wurtzite SiGe, uniaxially strained by -0.75% along [1-100]
functional: Tersoff (force field)
volume per atom: 21.2 A^3/atom

Na2PdC2 (P-3m1)
functional: WC
calculated band-gap energy: 0.79 eV
experiment: smallest direct gap 2.09 eV (powder, diffuse reflectance)

MgAu2SnS4 (I-4)
functional: PET-OMAD-S (machine-learned potential)
minimum optical phonon frequency ω_min at the Γ point (imaginary modes negative): -36.84 cm^-1

Ta2VC3 (C2/c)
functional: r2SCAN
shortest bond length from V to its first coordination sphere: 2.090 angstrom
distance from V to its farthest first-shell neighbor: 2.273 angstrom

InFeNP (Pmm2), +1.5% biaxial strain parallel to (001)
functional: PBEsol
electronic DOS in a window of about ±0.2 eV centered on the Fermi energy: 0.559 states/eV per atom
Fermi-surface average of vF: 3.537 10⁵ m/s
strain-induced change in total energy: 4.746 meV atom⁻¹
half-trace of the in-plane stress tensor (compression negative): 3.116 GPa

ZrPtS4 (P2/m), -1.5% biaxial strain parallel to (100)
functional: PBE+D3(BJ)
hole eff. mass (directional harmonic avg.): 0.540 mₑ
strain-induced change in total energy: 4.044 meV atom⁻¹
half-trace of the in-plane stress tensor (compression negative): -2.230 GPa

AsSbSTe2 (Cm)
functional: PET-OMAD-S (machine-learned potential)
formation energy per atom: -0.08 eV/atom

wurtzite AlSb (P63mc), +1.5% biaxial strain in the (0001) plane
functional: AM05
calculated band-gap energy: 0.83 eV
experiment: unstrained AlSb (F-43m): band gap 1.6 eV